Calculated properties

According to GGA-PBE, Ir₄KO₈ (space group I4/m) has an a-axis lattice constant of 10.08 angstrom, a cell length c of 3.213 angstrom, a calculated density of 9.520 g/cm3, an avg. NN distance r_NN of 2.078 angstrom, a shortest Ir–neighbor distance in the first coordination shell of 1.971 angstrom and a longest Ir–neighbour distance in the first coordination sphere of 2.082 angstrom. In the lab, it shows a = 10.049, c = 3.15 Å (110 K, diffraction).
At the GGA-PBE level, rutile MoO₂ (uniaxial strain ∥ [001]: +3.6%) shows an a-axis lattice constant of 4.611 angstrom, a cell length c of 3.311 angstrom, a calculated density of 6.036 g/cm3, an avg. NN distance r_NN of 2.003 angstrom, a shortest Mo–neighbor distance in the first coordination shell of 2.003 angstrom and a longest Mo–neighbour distance in the first coordination sphere of 2.079 angstrom. Measurements on unstrained MoO2 (P42/mnm) find a = 4.847, c = 2.814 Å (diffraction). Measurements on unstrained MoO2 (distorted rutile, P21/c) find a density of 6.47 g/cm³.
At the GGA-PBE level, PbBaTeSe (space group R3m) (uniaxial strain ∥ [0001]: +0.5%) shows an a-axis lattice constant of 4.691 angstrom, a cell length c of 23.07 angstrom, a calculated density of 6.246 g/cm3, an avg. NN distance r_NN of 3.253 angstrom, a shortest Pb–neighbor distance in the first coordination shell of 3.241 angstrom and a longest Pb–neighbour distance in the first coordination sphere of 3.270 angstrom.
At the GGA-PBE level, Ga₃NAs₂ (space group P3m1) (uniaxial strain ∥ [0001]: -1%) shows an a-axis lattice constant of 3.817 angstrom, a cell length c of 9.287 angstrom, a calculated density of 5.287 g/cm3, an avg. NN distance r_NN of 2.228 angstrom, a shortest N–neighbor distance in the first coordination shell of 1.955 angstrom and a longest N–neighbour distance in the first coordination sphere of 1.955 angstrom.
At the r²SCAN level, NiIrRu₂Si₈ (space group P2/m) (-0.5% biaxial strain parallel to (001)) shows an a-axis lattice constant of 6.786 angstrom, a lattice parameter b of 3.892 angstrom, a cell length c of 6.961 angstrom, a calculated density of 6.486 g/cm3, an avg. NN distance r_NN of 2.372 angstrom and a shortest Si–neighbor distance in the first coordination shell of 2.326 angstrom.
At the r²SCAN level, CsCl-type AuLu shows an a-axis lattice constant of 3.508 angstrom, a calculated density of 14.30 g/cm3, an avg. NN distance r_NN of 3.038 angstrom, a shortest Lu–neighbor distance in the first coordination shell of 3.038 angstrom and a longest Lu–neighbour distance in the first coordination sphere of 3.038 angstrom. In experiments on it, a = 3.495 Å (diffraction).
At the GGA-PBEsol level, CrScH₂ (space group Pmmm) (uniaxial strain ∥ [001]: +2%) shows an a-axis lattice constant of 2.963 angstrom, a lattice parameter b of 3.151 angstrom, a cell length c of 4.317 angstrom, a calculated density of 4.078 g/cm3, an avg. NN distance r_NN of 1.816 angstrom and a shortest H–neighbor distance in the first coordination shell of 1.759 angstrom.
At the GGA-PBEsol level, ceria (CeO₂) (+1% biaxial strain parallel to (111)) shows an a-axis lattice constant of 5.414 angstrom, a calculated density of 7.205 g/cm3, an avg. NN distance r_NN of 2.316 angstrom, a shortest O–neighbor distance in the first coordination shell of 2.316 angstrom, a longest O–neighbour distance in the first coordination sphere of 2.354 angstrom and a (111) out-of-plane strain of -1.094 %. Measurements on unstrained CeO2 (Fm-3m) find a density of 7.26 g/cm³. Measurements on unstrained CeO2 (fluorite, Fm-3m) find a = 5.402 Å.
At the PBE+D3(BJ) level, MoReS2Se2 (space group P-6m2) shows an a-axis lattice constant of 3.153 angstrom, a cell length c of 12.54 angstrom, a calculated density of 7.755 g/cm3 and an avg. NN distance r_NN of 2.469 angstrom.
According to r²SCAN, a 2D sheet of TiF₃ has an a-axis lattice constant of 5.448 angstrom, an avg. NN distance r_NN of 1.988 angstrom, a thickness excluding van der Waals radii of 2.028 angstrom, a shortest F–neighbor distance in the first coordination shell of 1.988 angstrom and a longest F–neighbour distance in the first coordination sphere of 1.988 angstrom.
At the GGA-PBE level, WGeSi (space group I4mm) (-2% biaxial strain in the (001) plane) shows an a-axis lattice constant of 3.221 angstrom, a cell length c of 8.163 angstrom, a calculated density of 11.16 g/cm3, an avg. NN distance r_NN of 2.633 angstrom, a shortest Ge–neighbor distance in the first coordination shell of 2.668 angstrom and a longest Ge–neighbour distance in the first coordination sphere of 2.691 angstrom.
At the GGA-PBEsol level, TiSi (space group Cmmm) shows an a-axis lattice constant of 3.622 angstrom, a lattice parameter b of 4.107 angstrom, a cell length c of 3.792 angstrom, a calculated density of 4.473 g/cm3, an avg. NN distance r_NN of 2.622 angstrom and a shortest Si–neighbor distance in the first coordination shell of 2.622 angstrom. When TiSi (Pnma) is measured, the density is 4.32 g/cm³ (X-ray).
At the r²SCAN level, TiHfSr₃O₇ (space group I4mm) (+1% biaxial strain parallel to (110)) shows an a-axis lattice constant of 4.025 angstrom, a cell length c of 20.78 angstrom, a calculated density of 5.932 g/cm3, an avg. NN distance r_NN of 2.145 angstrom, a shortest Hf–neighbor distance in the first coordination shell of 2.013 angstrom and a longest Hf–neighbour distance in the first coordination sphere of 2.111 angstrom.
According to r²SCAN, Ir2PtPdSi4 (space group Pm) (-1.6% biaxial strain in the (001) plane) has an a-axis lattice constant of 5.379 angstrom, a lattice parameter b of 3.470 angstrom, a cell length c of 6.150 angstrom, a calculated density of 11.55 g/cm3, an avg. NN distance r_NN of 2.403 angstrom and a shortest Pt–neighbor distance in the first coordination shell of 2.434 angstrom.
At the GGA-PBE level, Ga₅P₂Bi₃ (space group Imm2) (-4.5% biaxial strain parallel to (100)) shows an a-axis lattice constant of 4.410 angstrom, a lattice parameter b of 20.67 angstrom, a cell length c of 5.755 angstrom, a calculated density of 6.570 g/cm3, an avg. NN distance r_NN of 2.482 angstrom and a shortest Bi–neighbor distance in the first coordination shell of 2.666 angstrom.
At the DFT-LDA level, fcc Ru shows an a-axis lattice constant of 3.745 angstrom, a calculated density of 12.78 g/cm3 and an avg. NN distance r_NN of 2.648 angstrom. In experiments on Ru (hexagonal close packed, P63/mmc), the density is 12.2 g/cm³.
At the PBE+U level, Fe₄CoMnO₈ (space group F4̄3m) shows an a-axis lattice constant of 8.571 angstrom.
According to GGA-PBE, VTi₃O₈ (space group Cm) (+1% biaxial strain parallel to (001)) has an a-axis lattice constant of 10.52 angstrom, a lattice parameter b of 3.856 angstrom, a cell length c of 7.462 angstrom, a calculated density of 3.810 g/cm3, an avg. NN distance r_NN of 1.888 angstrom and a shortest Ti–neighbor distance in the first coordination shell of 1.856 angstrom.
At the GGA-PBE level, Co₁₂MoNb₃ (space group P4/mmm) (+1% biaxial strain parallel to (001)) shows an a-axis lattice constant of 7.311 angstrom, a cell length c of 3.582 angstrom, a calculated density of 9.383 g/cm3, an avg. NN distance r_NN of 2.543 angstrom, a shortest Mo–neighbor distance in the first coordination shell of 2.529 angstrom and a longest Mo–neighbour distance in the first coordination sphere of 2.550 angstrom.
At the GGA-PBEsol level, ordered Zr₁.₅Ti₀.₅N (space group Pm) (+1.2% biaxial strain parallel to (010)) shows an a-axis lattice constant of 5.341 angstrom, a lattice parameter b of 3.192 angstrom, a cell length c of 10.61 angstrom, a calculated density of 6.419 g/cm3, an avg. NN distance r_NN of 2.186 angstrom and a shortest Ti–neighbor distance in the first coordination shell of 2.090 angstrom.
According to GGA-PBEsol, Sn₂AlLiO₆ (space group R3) (-1.2% biaxial strain parallel to (0001)) has an a-axis lattice constant of 5.133 angstrom, a cell length c of 13.72 angstrom, a calculated density of 5.847 g/cm3, an avg. NN distance r_NN of 1.956 angstrom, a shortest Li–neighbor distance in the first coordination shell of 2.002 angstrom and a longest Li–neighbour distance in the first coordination sphere of 2.002 angstrom.
According to GGA-PBEsol, Ga₄Mo₃Ti₃ (space group Amm2) has an a-axis lattice constant of 3.380 angstrom, a lattice parameter b of 9.492 angstrom, a cell length c of 9.478 angstrom, a calculated density of 7.758 g/cm3 and an avg. NN distance r_NN of 2.513 angstrom.
At the GGA-PBE level, NbCu₃P₂Cl₂ (space group Fmm2) (P = 3 GPa) shows an a-axis lattice constant of 7.000 angstrom, a lattice parameter b of 8.227 angstrom, a cell length c of 10.82 angstrom, a calculated density of 4.440 g/cm3, an avg. NN distance r_NN of 2.272 angstrom and an average distance from the Nb site to its 2 nearest neighbors of 2.305 angstrom.
At the GGA-PBE level, L10-ordered GaMn shows an a-axis lattice constant of 2.707 angstrom, a cell length c of 3.667 angstrom, a calculated density of 7.704 g/cm3 and an avg. NN distance r_NN of 2.650 angstrom.
According to PBE+D3(BJ), MoWS₂Se₂ (space group P3m1) has an a-axis lattice constant of 3.213 angstrom, a cell length c of 12.40 angstrom, a calculated density of 7.522 g/cm3 and an avg. NN distance r_NN of 2.448 angstrom.
According to GGA-PBE, Fe2Co4PbSi (space group R-3m) has an a-axis lattice constant of 4.040 angstrom, a cell length c of 21.58 angstrom, a calculated density of 9.518 g/cm3, an avg. NN distance r_NN of 2.382 angstrom, a shortest Si–neighbor distance in the first coordination shell of 2.259 angstrom and a longest Si–neighbour distance in the first coordination sphere of 2.443 angstrom.
According to rev-vdW-DF2, ordered W₀.₅Mo₀.₅Te₂ (space group P3̄m1) (-0.75% biaxial strain parallel to (0001)) has an a-axis lattice constant of 3.508 angstrom, a cell length c of 28.28 angstrom, a calculated density of 8.707 g/cm3, an avg. NN distance r_NN of 2.729 angstrom, a shortest W–neighbor distance in the first coordination shell of 2.732 angstrom and a longest W–neighbour distance in the first coordination sphere of 2.733 angstrom.
According to GGA-PBE, Ti₂ZrHf₂N₅ (space group R3̄m) (uniaxial strain ∥ [0001]: -1.5%) has an a-axis lattice constant of 3.167 angstrom, a cell length c of 37.68 angstrom, a calculated density of 9.348 g/cm3, an avg. NN distance r_NN of 2.201 angstrom, a shortest N–neighbor distance in the first coordination shell of 2.170 angstrom and a longest N–neighbour distance in the first coordination sphere of 2.260 angstrom.
At the PBE+D3(BJ) level, 1T-HfS2 (space group P-3m1) (-1.2% biaxial strain in the (0001) plane) shows an a-axis lattice constant of 3.555 angstrom, a cell length c of 5.780 angstrom, a calculated density of 6.368 g/cm3, an avg. NN distance r_NN of 2.527 angstrom, a shortest Hf–neighbor distance in the first coordination shell of 2.527 angstrom and a longest Hf–neighbour distance in the first coordination sphere of 2.527 angstrom. Experiment gives unstrained HfS2 (P-3m1) a = 3.635, c = 5.856 Å. Experiment gives unstrained HfS2 (hexagonal, P-3m1) a density of 6.03 g/cm³ (theoretical density).
According to r²SCAN, TiZrLaKO₆ (space group I4̄) has an a-axis lattice constant of 5.622 angstrom, a cell length c of 8.151 angstrom, a calculated density of 5.325 g/cm3, an avg. NN distance r_NN of 2.109 angstrom, a shortest O–neighbor distance in the first coordination shell of 1.971 angstrom and a longest O–neighbour distance in the first coordination sphere of 2.093 angstrom.
At the rev-vdW-DF2 level, ReWS₄ (space group P6̄m2) (P = 6 GPa) shows an a-axis lattice constant of 3.104 angstrom, a cell length c of 11.67 angstrom, a calculated density of 8.498 g/cm3, an avg. NN distance r_NN of 2.398 angstrom, a shortest Re–neighbor distance in the first coordination shell of 2.398 angstrom and a longest Re–neighbour distance in the first coordination sphere of 2.398 angstrom.
According to GGA-PBE, Li2CuW2O8 (space group P-1) (+1.5% uniaxial strain along [100]) has an a-axis lattice constant of 5.168 angstrom, a lattice parameter b of 5.463 angstrom, a cell length c of 5.955 angstrom, a calculated density of 6.437 g/cm3, an avg. NN distance r_NN of 1.886 angstrom and a shortest Li–neighbor distance in the first coordination shell of 2.017 angstrom. When Li2CuW2O8 (P-1) is measured, a = 4.962, b = 5.492, c = 5.884 Å (powder XRD, on the paper's own axes).